Computed values

| Formula | Space group | measured | Method | Volume [Å³/atom] |
|---|---|---|---|---|
| CuAu31S16 | R-3m | - | B3LYP | 26 |
| Ti47ReIn16 | #8 | - | PBEsol | 17 |
| Cu2CdSiSeS3 | Cm | - | r2SCAN | 20 |
| TlSr23Zr4O32 | #65 | - | r2SCAN0 | 17 |
| La2Fe2P2N | C2/m | - | r2SCAN | 18 |
| PrMoO4Br | #12 | - | HSE06 | 20 |
| Mo24ZnSi7 | #204 | - | r2SCAN | 15 |
| Mg15MnS16 | Im-3m | - | r2SCANh | 18 |
| MgGeTeO6 | #102 | - | r2SCAN+rVV10 | 10 |
| Ba2ZnTeO6 | #225 | - | HSE06 | 13 |
| RaMo(AsO4)2 | #12 | - | r2SCAN+U | 16 |
| Ca3LaP3 | #161 | - | r2SCAN | 25 |
| MgNbBr6 | #163 | - | r2SCAN+rVV10 | 29 |
| BaNb7O9 | #123 | volume 12.86 Å³/atom (diffraction) | r2SCAN | 13 |
| CaPtAl | #62 | volume 19.82 Å³/atom (293 K, diffraction) | r2SCAN | 20 |
| Mn5GeSi2 | Cmcm | - | r2SCAN+rVV10 | 13 |